DFT results

When La$_{16}$Sb$_4$Se$_{11}$S [No. 42] is calculated with r²SCAN, the a-axis length is 12.45 Å, the b is 17.59 Å and the unit cell dimension c is 17.57 Å. We ran r²SCAN on $\mathrm{Mg_{Zn}}$ (site 1 of 2) in Au$_8$AgZn$_5$ [No. 82] (1 out of 10) and found that its a-axis length is 7.817 Å, its unit cell dimension c is 7.938 Å, its average nearest-neighbor distance at the 8-coordinate dopant site is 2.709 Å and its ΔV/V (per-atom volumes) is 0.886 %. We ran HSE06 on SiGe [P21/m] and found that its a-axis length is 6.799 Å, its b is 3.928 Å, its unit cell dimension c is 9.621 Å, its ρ is 3.905 g cm⁻³, its avg. NN distance r$_{NN}$ is 2.388 Å and its cell angle beta (conventional cell) is 90.02 degrees. When In$_2$Ga$_6$N$_7$Sb [No. 6] is calculated with PBEsol, the a-axis length is 5.310 Å, the b is 3.197 Å and the unit cell dimension c is 13.49 Å. We ran PBEsol on $\mathrm{P_{B}}$ (6-fold site) in iron tetraboride [No. 58] (12.5% P substitution) and found that its a-axis length is 5.079 Å, its b is 5.485 Å, its unit cell dimension c is 2.967 Å, its average distance from the impurity site to its closest neighbour is 1.896 Å and its ΔV/V (per-atom volumes) is 15.26 %. We ran r²SCAN on $\mathrm{Ca_{Cr}}$ (12-fold site) in Cr$_{23}$C$_6$ [No. 225] (1 out of 23) and found that its a-axis length is 10.59 Å, its average nearest-neighbor distance at the 12-coordinate dopant site is 2.676 Å and its ΔV/V (per-atom volumes) is 3.003 %. We ran r²SCAN on an isolated sheet of In$_2$Sb$_4$Se$_4$Te$_5$ and found that its a-axis length is 4.142 Å, its b is 11.19 Å and its separation of the outermost nuclei along the surface normal is 7.215 Å. We ran PBEsol on $\mathrm{I_{Se}}$ in Cu$_5$Se$_2$O [No. 11] (1 out of 8) and found that its a-axis length is 3.821 Å, its b is 11.61 Å, its unit cell dimension c is 6.204 Å, its average nearest-neighbor distance at the 6-coordinate dopant site is 2.779 Å and its ΔV/V (per-atom volumes) is 2.298 %. When B substituting for Si in Ag2ZnSiS4 [Pmn21] (1 in 4) is calculated with r²SCAN, the a-axis length is 7.196 Å, the b is 7.023 Å, the unit cell dimension c is 6.392 Å, the average nearest-neighbor distance at the 4-coordinate dopant site is 1.939 Å and the ΔV/V (per-atom volumes) is -2.811 %. When U$_3$Pd$_3$Sb$_4$ [No. 220] is calculated with PBEsol, the a-axis length is 9.587 Å. In the lab, U3Pd3Sb4 (I-43d) shows a = 9.684 Å. When V substituting for Mo (next to 6 Mo and 2 Nb) in NbW3Mo8 [Cmmm] (12.5% V) is calculated with r²SCAN, the a-axis length is 4.466 Å, the b is 9.450 Å, the unit cell dimension c is 8.918 Å, the average nearest-neighbor distance at the 8-coordinate dopant site is 2.726 Å and the ΔV/V (per-atom volumes) is -1.255 %. When YbMgGe [No. 62] is calculated with r²SCAN, the a-axis length is 7.300 Å, the b is 4.364 Å, the unit cell dimension c is 8.397 Å, the ρ is 6.704 g cm⁻³, the avg. NN distance r$_{NN}$ is 2.838 Å and the minimum nearest-neighbour distance is 2.736 Å. We ran r²SCAN on Y substituting for Sr in SrCuO2 [Cmcm] (1 in 8) and found that its a-axis length is 3.549 Å, its b is 16.04 Å, its unit cell dimension c is 3.942 Å, its average nearest-neighbor distance at the 7-coordinate dopant site is 2.411 Å and its ΔV/V (per-atom volumes) is -1.550 %. We ran r²SCAN on $\mathrm{Pd_{Rh}}$ in Ca$_4$RhAg$_3$ [No. 166] (1 out of 4) and found that its a-axis length is 5.128 Å, its unit cell dimension c is 25.01 Å, its average nearest-neighbor distance at the 8-coordinate dopant site is 3.113 Å and its ΔV/V (per-atom volumes) is 0.764 %. We ran PBEsol on $\mathrm{Sb_{Co}}$ in MnCo$_2$Al [No. 225] (1 out of 16) and found that its a-axis length is 5.697 Å, its average nearest-neighbor distance at the 8-coordinate dopant site is 2.603 Å and its ΔV/V (per-atom volumes) is 3.897 %. When $\mathrm{Al_{Si}}$ in β-zirconium monosilicide [No. 63] (1 out of 12) is calculated with r²SCAN, the a-axis length is 3.773 Å, the b is 9.997 Å, the unit cell dimension c is 3.774 Å, the average nearest-neighbor distance at the 9-coordinate dopant site is 2.754 Å and the ΔV/V (per-atom volumes) is 0.995 %. We ran r²SCAN on Ti$_3$ZnAl$_2$ [No. 123] and found that its a-axis length is 2.797 Å, its unit cell dimension c is 12.08 Å, its ρ is 4.621 g cm⁻³, its avg. NN distance r$_{NN}$ is 2.791 Å and its minimum nearest-neighbour distance is 2.785 Å. When potassium-site rubidium (site 2 of 2) in rhombohedral HgPbK2Cl6 [#146] (1-in-6 replacement) is calculated with r²SCAN, the a-axis length is 7.560 Å, the unit cell dimension c is 18.76 Å, the average nearest-neighbor distance at the 6-coordinate dopant site is 3.363 Å and the ΔV/V (per-atom volumes) is 0.586 %. When $\mathrm{In_{Ta}}$ in Ta$_2$Co [No. 140] (1 out of 16) is calculated with r²SCAN, the a-axis length is 6.091 Å, the unit cell dimension c is 4.982 Å, the average nearest-neighbor distance at the 15-coordinate dopant site is 3.006 Å and the ΔV/V (per-atom volumes) is 0.721 %. We ran PBEsol on MgCuPI [No. 25] and found that its a-axis length is 3.654 Å, its b is 4.281 Å and its unit cell dimension c is 6.401 Å. We ran r²SCAN on $\mathrm{As_{P}}$ in W$_3$P [No. 5] (1 out of 8) and found that its a-axis length is 10.94 Å, its b is 9.870 Å, its unit cell dimension c is 4.836 Å, its average nearest-neighbor distance at the 8-coordinate dopant site is 2.544 Å and its ΔV/V (per-atom volumes) is 0.816 %. We ran HSE06 on LaAgOSe [No. 129] and found that its a-axis length is 4.132 Å, its unit cell dimension c is 9.405 Å, its ρ is 7.070 g cm⁻³, its avg. NN distance r$_{NN}$ is 2.577 Å and its minimum nearest-neighbour distance is 2.385 Å. As measured, it has a = 4.125, c = 9.3 Å. We ran r²SCAN on $\mathrm{O_{B}}$ (site 1 of 3) in BaYB$_{12}$ [No. 123] (1 out of 24) and found that its a-axis length is 4.126 Å, its unit cell dimension c is 8.821 Å, its average nearest-neighbor distance at the 5-coordinate dopant site is 2.464 Å and its ΔV/V (per-atom volumes) is 3.360 %. We ran r²SCAN on $\mathrm{S_{As}}$ (next to 2 Cu and 2 Ge) in CuGe$_2$As$_3$ [No. 8] (1 out of 15) and found that its a-axis length is 6.861 Å, its b is 11.84 Å, its unit cell dimension c is 3.988 Å, its average nearest-neighbor distance at the 4-coordinate dopant site is 2.335 Å and its ΔV/V (per-atom volumes) is -0.224 %.